| Compound | Space group | System | lab value | Theory | Remark | Result |
|---|---|---|---|---|---|---|
| Ni3Ag3In2 | Pm, monoclinic | - | - | r2SCAN | - | near-Fermi-level density of states (DOS, window half-width ≈ 0.2 eV) 0.493 states/eV per atom |
| TaSe2 | - | sheet | - | rev-vdW-DF2 | - | near-Fermi-level density of states (DOS, window half-width ≈ 0.2 eV) 0.813 states/eV per atom; in-plane ⟨Y_2D⟩ 90.40 N/m |
| CaCu5-type LaCu5 | - | - | - | PBE | - | near-Fermi-level density of states (DOS, window half-width ≈ 0.2 eV) 0.679 states/eV per atom |
| Sr2RuSnO6 | I4/m, tetragonal | +1.2% uniaxial strain along [100] | - | PBE | not the ground state | near-Fermi-level density of states (DOS, window half-width ≈ 0.2 eV) 0.396 states/eV per atom; spin polarization P close to the Fermi level -99.56 %; largest on-site spin moment 1.415 μB; E_strained − E_unstrained 0.696 meV per atom; σ_uniaxial (tensile > 0) 1.829 GPa |
| ZnPbPSb | Pmm2 | - | - | PBEsol | - | near-Fermi-level density of states (DOS, window half-width ≈ 0.2 eV) 0.161 states/eV per atom; average Fermi velocity 4.629 10⁵ m/s |
| ordered Sn0.1Si0.4Ge0.5 | R3m, rhombohedral | +1.6% uniaxial strain along [0001] | - | PBE | - | near-Fermi-level density of states (DOS, window half-width ≈ 0.2 eV) 0.078 states/eV per atom |
| ZnGePAs | R3m, rhombohedral | +2% biaxial strain in the (0001) plane, other dimensions held | - | PBE | - | near-Fermi-level density of states (DOS, window half-width ≈ 0.2 eV) 0.233 states/eV per atom; average Fermi velocity 4.129 10⁵ m/s; E_strained − E_unstrained 8.035 meV per atom; direction-averaged in-plane stress σ_ip (positive for tension) 2.885 GPa |
| CaZnBiF | P-6m2, hexagonal | at 6 GPa | - | LDA | - | near-Fermi-level density of states (DOS, window half-width ≈ 0.2 eV) 0.062 states/eV per atom |
| Pd5Cu2 | C2/m, monoclinic | +3.6% shear strain between [100] and [010] | - | PBE | - | near-Fermi-level density of states (DOS, window half-width ≈ 0.2 eV) 1.249 states/eV per atom; E_strained − E_unstrained 4.544 meV per atom; τ 2.806 GPa |
| Ti2Ag | I4/mmm | at 4.5 GPa | - | PBEsol | - | near-Fermi-level density of states (DOS, window half-width ≈ 0.2 eV) 0.731 states/eV per atom; average Fermi velocity 3.287 10⁵ m/s |
| WReSe4 | P-6m2 | at 2 GPa | - | MS2 | - | near-Fermi-level density of states (DOS, window half-width ≈ 0.2 eV) 0.499 states/eV per atom; largest on-site spin moment 0.000 μB |
| FeCoTe2 | Imm2, orthorhombic | -1.2% biaxial strain in the (001) plane | - | PBEsol | - | near-Fermi-level density of states (DOS, window half-width ≈ 0.2 eV) 0.871 states/eV per atom; spin polarization P close to the Fermi level -8.61 %; largest on-site spin moment 1.567 μB; E_strained − E_unstrained 3.273 meV per atom; direction-averaged in-plane stress σ_ip (positive for tension) -2.645 GPa |
| HfZrSe2Te2 | Pm, monoclinic | -1% uniaxial strain along [010] | - | LDA | - | near-Fermi-level density of states (DOS, window half-width ≈ 0.2 eV) 0.220 states/eV per atom |
| NbW2S6 | - | sheet, -1% biaxial strain in its plane | - | r2SCAN+rVV10 | - | near-Fermi-level density of states (DOS, window half-width ≈ 0.2 eV) 0.370 states/eV per atom |
| SrCu2Sb2 | P4/nmm, tetragonal | - | - | LDA | - | near-Fermi-level density of states (DOS, window half-width ≈ 0.2 eV) 0.308 states/eV per atom |
| ZrSnSe2Te2 | - | sheet | - | rev-vdW-DF2 | - | near-Fermi-level density of states (DOS, window half-width ≈ 0.2 eV) 0.297 states/eV per atom |
| rock-salt HfN | Fm-3m | - | HfN (Fm-3m): plasma energy 8.09 eV (film, 295 K, Drude-Lorentz fit to published optical spectra) | PBEsol | - | near-Fermi-level density of states (DOS, window half-width ≈ 0.2 eV) 0.298 states/eV per atom; average Fermi velocity 11.06 10⁵ m/s; ħω_p (directional average) 9.369 eV; direction-averaged ρλ 6.487 10⁻¹⁶ Ω m² |
| NbVW2 | P2/m, monoclinic | +2.4% uniaxial strain along [010], other dimensions held | - | PBE | - | near-Fermi-level density of states (DOS, window half-width ≈ 0.2 eV) 0.844 states/eV per atom; average Fermi velocity 4.570 10⁵ m/s; E_strained − E_unstrained 8.772 meV per atom; σ_uniaxial (tensile > 0) 6.937 GPa |
| V8CN | P4/mmm, tetragonal | at 6 GPa | - | PBEsol | - | near-Fermi-level density of states (DOS, window half-width ≈ 0.2 eV) 1.245 states/eV per atom |
| NbTe2 | - | sheet, on the lattice of MoTe2 | - | PBE | - | near-Fermi-level density of states (DOS, window half-width ≈ 0.2 eV) 1.239 states/eV per atom |
| CoPtNi2 | P2/m | - | - | PBE | - | near-Fermi-level density of states (DOS, window half-width ≈ 0.2 eV) 1.346 states/eV per atom; average Fermi velocity 2.498 10⁵ m/s; spin polarization P close to the Fermi level -72.03 %; largest on-site spin moment 1.780 μB; ħω_p (directional average) 5.754 eV; direction-averaged ρλ 6.326 10⁻¹⁶ Ω m² |
| GaAs | Fm-3m, cubic | on the lattice of InAs | - | LDA | - | near-Fermi-level density of states (DOS, window half-width ≈ 0.2 eV) 0.668 states/eV per atom; average Fermi velocity 8.739 10⁵ m/s |
| ordered Si1.5Ge0.5C | P3m1, trigonal | at 2 GPa | - | LDA | - | near-Fermi-level density of states (DOS, window half-width ≈ 0.2 eV) 0.240 states/eV per atom |
| Ti4CN3 | C2/m, monoclinic | -0.8% uniaxial strain along [100] | - | LDA | - | near-Fermi-level density of states (DOS, window half-width ≈ 0.2 eV) 0.366 states/eV per atom; E_strained − E_unstrained 0.917 meV per atom; σ_uniaxial (tensile > 0) -3.877 GPa |